Computed values

Crystal, Space group, Case, Method, Result, experiment
Ca3SiO, Imma, uniaxial strain ε = -1.2% along [010], HSE06, calculated E_g^dir 0.480 eV; strain energy 1.176 meV/atom; uniaxial normal stress (compression negative) -1.527 GPa, "unstrained Ca3SiO (Imma): band gap 0.87 eV (powder, diffuse reflectance)"
Ag4Au2TaNbS8, P-4m2, "biaxial ε_∥ = -1%, (001) plane", PBEsol, strain energy 1.206 meV/atom; avg. in-plane stress (+ = tension) -0.763 GPa, -